We ran HSEsol on TlBaI3 in R3c, #161 and found that its volume is 49.8 Å³ per atom.
When ZnMn4Fe2O7 in C2/m, #12 is calculated with r2SCAN+U, the volume is 10.6 Å³ per atom.
We ran r2SCAN meta-GGA on BaSrHg2O4 in C2/m, #12 and found that its volume is 22.0 Å³ per atom.
When MnSbO4 in P2_1/c, #14 is calculated with r2SCAN+U, the volume is 11.0 Å³ per atom.
When EuScO3 in R3c, #161 is calculated with r2SCAN meta-GGA, the volume is 13.1 Å³ per atom. In the lab, EuScO3 (Pnma) shows a volume of 12.59 Å³/atom (diffraction).
When CrSiTe3 in R-3, #148 is calculated with r2SCAN meta-GGA, the volume is 29.4 Å³ per atom.
We ran r2SCAN+rVV10 on half-Heusler YNiBi and found that its volume is 22.1 Å³ per atom.
We ran r2SCAN meta-GGA on LuHfN2 in R-3m and found that its volume is 12.3 Å³ per atom.
We ran r2SCAN meta-GGA on Ta2AlC MAX phase and found that its volume is 14.3 Å³ per atom.
We ran r2SCAN meta-GGA on TlCdF3 in P3m1, #156 and found that its volume is 16.9 Å³ per atom.
We ran r2SCAN meta-GGA on KFeCr4Se8 in F-43m, #216 and found that its volume is 23.2 Å³ per atom.
We ran r2SCAN meta-GGA on Rb5K5Cd3O8 in Cm, #8 and found that its volume is 20.8 Å³ per atom.